DFT results

With PET-MAD-S 1.6+D3(BJ) (machine-learned potential), we obtain for Cs2AlF5 (space group P4/mmm) a bulk modulus of 33 GPa.
Calculations on LaYGeMoO8 (space group I-4) with r2SCAN (remark: doubtful) yield an electron effective mass of 2.82 electron masses.
Calculations on Ga2Se2Te (space group C2/m) with rev-vdW-DF2 yield a volume of 24.8 Å³ per atom. Measurements on Ga2Se2Te (I41md) find a volume of 28.26 Å³/atom (diffraction).
Calculations on intermetallic Ti2Rh2Co3Ni (space group Fmmm) (-1.2% uniaxial strain parallel to [001]) with PBEsol yield a lowest optical phonon at the zone centre (negative if imaginary) of 112.8 cm⁻¹.
Calculations on SrGeBr (space group R-3m) with HISS yield a calculated band gap of 0.41 eV.
Calculations on calcium zirconium oxide (CaZrO3) (space group R3c) with PET-OMAD-S (machine-learned potential) yield a volume of 13.0 Å³ per atom. Measurements on CaZrO3 (Pm-3m) find a volume of 12.99 Å³/atom (diffraction).
With PBEsol, we obtain for indium gallium antimonide (InGa5Sb6) (space group P31m) a bulk modulus of 49 GPa.
With PET-OMat-S (machine-learned potential), we obtain for intermetallic Ti2CuAl9 (space group P-3m1) a formation energy of -0.25 eV per atom.